Q: What does PBE0 give for KIO2F2 (Pca2_1, no. 29)?
A: The V/N is 18.3 A^3/atom.
Experiment gives it a volume of 17.53 Å³/atom (diffraction).

Task: estimate the r2SCAN meta-GGA result for LiNi2O4 (Imma).
Answer: V/N 9.2 A^3/atom

Task: estimate the r2SCAN+rVV10 result for Mg2Sr2LiN3 (R-3m, no. 166).
Answer: net magnetic moment μ 0.00 μ_B/atom

Q: What does vdW-DF-cx give for BaMg4SnSb2 (R-3m)?
A: The formation energy per atom is -0.59 eV per atom.

Task: estimate the the learned potential PET-MAD, at its own relaxed structure and not DFT's result for Cu2TlO2 (I4/m, no. 87).
Answer: V0 (MLIP-relaxed structure) 16.62 A^3/atom, formation energy from a machine learning potential at its own optimized geometries -0.531 eV per atom and MLIP energy above competing phases (MLIP-relaxed structures) 108 meV per atom
As measured, Cu2TlO2 (Imma) has a volume of 14.99 Å³/atom (diffraction).

Q: What does r2SCAN+U give for Sr2FeRuO6 (P4/mbm)?
A: The net magnetic moment μ is 0.00 μ_B/atom.

Task: estimate the r2SCAN meta-GGA result for δ-TaN (Fm-3m).
Answer: mass per unit volume 15.24 g/cm³, signed distance to the hull of all other phases (positive above) 397 meV per atom, E_coh 7.33 eV per atom and D(EF) 0.37 per eV per atom
Experiment gives it a density of 15.6 g/cm³ (δ, fcc). Experiment gives TaN (hexagonal, P-62m) a cohesive energy of 7.8 eV per atom (atomization enthalpy at 298 K, thermochemical cycle).

Task: estimate the r2SCAN meta-GGA result for IrMn3H (Pmm2, no. 25).
Answer: calculated band-gap energy 0.00 eV